Computed values

Compound & Space group & Case & Theory & Remark & Atomic volume [Å³ per atom] & experiment \\
\hline
monoclinic KLi3H4Se4 & #3 & - & PET-OMAD-S (machine-learned potential) & - & 20 & - \\
RbAgC2 & P4/mmm & - & LDA & - & 24 & - \\
tetragonal V4MoSi3 & #140 & - & r²SCAN & - & 13 & - \\
orthorhombic Rh5Al3 & #65 & +1% (010) biaxial strain & r²SCAN & - & 14 & - \\
orthorhombic Ga2TaNbO8 & #65 & P = 6 GPa & vdW-DF-C09 & - & 11 & - \\
tetragonal Mn3CoGa4 & #123 & -1% (110) biaxial strain & PBEsol & - & 12 & - \\
monoclinic CuZnP2O7 & #12 & - & PBEsol & not the ground state & 11 & - \\
orthorhombic Ta4Au & #69 & - & EAM (force field) & doubtful: it relaxed to a cell whose proportions differ from the given one's by over 8% & 18 & - \\
monoclinic C4H7BrINS2 & #9 & - & PET-MAD-S 1.6+D3(BJ) (machine-learned potential) & - & 14 & volume = 14.56 Å³/atom (293 K, diffraction) \\
BaPtO3 & P63/mmc & - & HSE06 & - & 15 & - \\
orthorhombic Mg3PdAu5Zn3 & #44 & +1% [100] uniaxial strain & HSE06 & - & 16 & - \\
Hg2CuTi-type Ti2FeGa & - & - & TM & - & 14 & - \\
monoclinic MgZnO2 & #8 & - & PBEsol & - & 12 & - \\
rhombohedral Pt3Se2 & #155 & - & SCAN+rVV10 & - & 18 & - \\
rhombohedral Hg3MgTe4 & #160 & - & PBEsol & - & 34 & - \\
hexagonal titanium & #191 & - & PET-OMat-S (machine-learned potential) & - & 17 & Ti (P63/mmc): volume = 17.66 Å³/atom (diffraction) \\
UNi4Al & F-43m & - & MACE-MPA-0 (machine-learned potential) & - & 14 & - \\
monoclinic CuGeF4 & #15 & - & PBEsol & - & 13 & - \\
orthorhombic Pt5Al6 & #71 & - & r²SCAN & - & 15 & - \\
triclinic C8H26In2N4 & #2 & - & HSE06+D3 & - & 9 & - \\
Hf6CoTe2 & P-62m & - & PBEsol & - & 20 & - \\
monoclinic C18H10Cl2N2O4 & #14 & - & r²SCAN+D3(BJ) & - & 10 & volume = 10.73 Å³/atom (300 K, diffraction) \\
monoclinic MnCu3Fe6Al6 & #5 & +0.5% (010) biaxial strain & PBEsol & - & 12 & - \\
Ca5MgIr2O12 & P1 & - & PBEsol & - & 13 & - \\